crystal  space group  system  theory  remark  result  lab value
SiGe  P-6m2, no. 187  -1.2% biaxial strain in the (10-10) plane  r²SCAN  -  strain energy per atom 4.195 meV atom⁻¹; average of the two in-plane principal stresses (tension taken as positive) -2.580 GPa  -
BaLi  Pm-3m, no. 221  -  revPBE+D3(BJ)  -  average DOS within approximately ±0.2 eV of the Fermi level 1.317 states/eV per atom; average vF 3.980 10⁵ m/s  -
ceria (CeO2)  -  +2% biaxial strain in the (001) plane  r²SCAN  without LO-TO splitting  highest phonon wavenumber at q = 0 (without LO–TO splitting) 448 cm⁻¹  unstrained CeO2 (cubic fluorite, Fm-3m): highest zone-centre phonon 462 cm⁻¹ (powder, Raman spectroscopy)
PtCuAl  P3m1, no. 156  -  EAM (force field)  doubtful: it relaxed to a cell whose proportions differ from the given one's by over 8%; without LO-TO splitting  highest phonon wavenumber at q = 0 (without LO–TO splitting) 281 cm⁻¹  -
rock salt barium selenide  Fm-3m, no. 225  -3% uniaxial strain along [111], other dimensions held  LDA+SOC  -  strain energy per atom 6.372 meV atom⁻¹; σ_uniaxial (tensile > 0) -1.974 GPa  -
ZnTe (zinc telluride)  -  -0.5% biaxial strain in the (001) plane  LAK  -  average electron effective mass 0.11 mₑ  unstrained ZnTe (cubic, F-43m): electron mass 0.122 m_e
NaCl-type calcium selenide  -  -  PBEsol  -  harmonic mean of the directional hole effective masses 0.378 mₑ; polycrystalline shear modulus in the Voigt-Reuss-Hill approximation 35.06 GPa; aggregate Young's modulus Y (VRH) 86.02 GPa; single-crystal elastic constant C11 119.6 GPa; single-crystal elastic constant C12 18.89 GPa  -
Ni3Si  Pm-3m  at 1.5 GPa  AM05  doubtful  average DOS within approximately ±0.2 eV of the Fermi level 0.446 states/eV per atom  -
NbHfCN  P4/mmm, no. 123  -  PBEsol  -  incompressibility 298 GPa  -
K4I3F  Pm-3m, no. 221  -  PBEsol  -  incompressibility 13 GPa  -
zinc-blende CdTe  F-43m  +1.5% biaxial strain in the (001) plane  PBE+D3(BJ)  -  average electron effective mass 0.06 mₑ  unstrained CdTe (F-43m): electron mass 0.096 m_e (298 K, density-of-states)
AlB2-type yttrium diboride  -  -  PBEsol  -  ρ0λ within the basal plane 10.10 10⁻¹⁶ Ω m²; out-of-plane (c-axis) ρλ product 14.26 10⁻¹⁶ Ω m²  -
InP (indium phosphide)  -  +3% uniaxial strain along [001]  PBEsol  -  harmonic mean of the directional hole effective masses 0.093 mₑ; polycrystalline shear modulus in the Voigt-Reuss-Hill approximation 32.03 GPa; aggregate Young's modulus Y (VRH) 82.38 GPa; strain energy per atom 4.056 meV atom⁻¹; σ_uniaxial (tensile > 0) 1.800 GPa  unstrained InP (F-43m): hole mass 0.4 m_e (298 K), shear modulus 33 GPa, Young's modulus 89 GPa
HfSiC2  P-4m2  -  PBE  -  volume per atom 13.3 Å^3/atom  -
NiRhAl2  P4/mmm, no. 123  -  r²SCAN  -  average DOS within approximately ±0.2 eV of the Fermi level 0.410 states/eV per atom; average vF 4.861 10⁵ m/s; polycrystalline shear modulus in the Voigt-Reuss-Hill approximation 90.43 GPa; aggregate Young's modulus Y (VRH) 234.7 GPa; single-crystal elastic constant C11 272.6 GPa; single-crystal elastic constant C12 147.9 GPa  -
WNi  Pm-3m, no. 221  -  revPBE  -  average DOS within approximately ±0.2 eV of the Fermi level 1.487 states/eV per atom; average vF 2.902 10⁵ m/s  -